First-principles data

| compound | space group | system | functional | V/N [Å^3/atom] | experiment |
|---|---|---|---|---|---|
| wurtzite gallium(III) nitride | No. 186 | +1.6% biaxial strain in the (10-10) plane | GFN1-xTB (tight binding) | 13.2 | unstrained GaN (P63mc): volume = 11.52 Å³/atom (diffraction) |
| rhombohedral barium titanium oxide | No. 160 | - | LDA | 12.4 | volume = 12.83 Å³/atom (diffraction) |
| LiHS | Pmc21 | - | PBE+D3(BJ) | 14.9 | volume = 15.81 Å³/atom (diffraction) |
| TaMoSe<sub>4</sub> | No. 187 | +1.2% biaxial strain in the (0001) plane | rev-vdW-DF2 | 21.7 | - |
| Fe<sub>3</sub>Co | No. 65 | - | MEAM (force field) | 11.6 | - |
| BiScSTe<sub>2</sub> | No. 160 | - | MACE-MPA-0+D3(BJ) (machine-learned potential) | 27.6 | - |
| InAl<sub>2</sub>N<sub>3</sub> | No. 8 | - | PET-OMat-S (machine-learned potential) | 12.3 | - |
| cubic perovskite strontium hafnate | - | at 8 GPa | PET-MAD-S 1.6 (machine-learned potential) | 13.3 | - |
| cubic strontium stannate | No. 221 | +1% uniaxial strain along [111] | PBE | 14.0 | unstrained SrSnO3 (Pnma): volume = 13.07 Å³/atom (diffraction) |
| CaCu<sub>2</sub>O<sub>2</sub> | No. 141 | - | PET-OMat-S+D3(BJ) (machine-learned potential) | 12.8 | - |
| In<sub>4</sub>TeSe<sub>2</sub>S | No. 156 | - | SevenNet-l3i5+D3(BJ) (machine-learned potential) | 30.4 | - |
| MgCdZn<sub>2</sub>S<sub>4</sub> | No. 156 | - | r2SCAN | 21.7 | - |
| LiCu<sub>3</sub> | No. 139 | -1% biaxial strain in the (110) plane | PBE | 12.1 | - |
| Li<sub>4</sub>InVO<sub>6</sub> | No. 8 | - | PBEsol | 11.5 | - |
| Si<sub>4</sub>CGe<sub>3</sub> | No. 38 | +0.8% uniaxial strain along [010] | PET-OMat-S (machine-learned potential) | 18.7 | - |
| WVSe<sub>4</sub> | No. 187 | -2.25% uniaxial strain along [1-100] | PBE+D3(BJ) | 19.3 | - |
| Ir<sub>2</sub>CoAl<sub>3</sub> | No. 12 | -1.2% uniaxial strain along [010] | PBEsol | 12.7 | - |
| AlB2-type titanium diboride | No. 191 | - | SCAN | 8.5 | volume = 8.55 Å³/atom (diffraction) |
| NbTiMo<sub>2</sub> | No. 225 | - | PET-MAD-S 1.6 (machine-learned potential) | 16.5 | - |
| zinc telluride (ZnTe) | No. 181 | - | PBE | 26.6 | ZnTe (F-43m): volume = 28.22 Å³/atom (diffraction) |
| TaW | No. 65 | - | EAM (force field) | 16.8 | - |
| NbZrO<sub>4</sub> | No. 7 | - | PBE | 11.2 | - |
| Sc4AlN5 | Immm | +1.5% biaxial strain in the (001) plane | MACE-MPA-0 (machine-learned potential) | 11.2 | - |
| chalcopyrite magnesium silicon arsenide | - | - | PET-OMat-S (machine-learned potential) | 24.1 | - |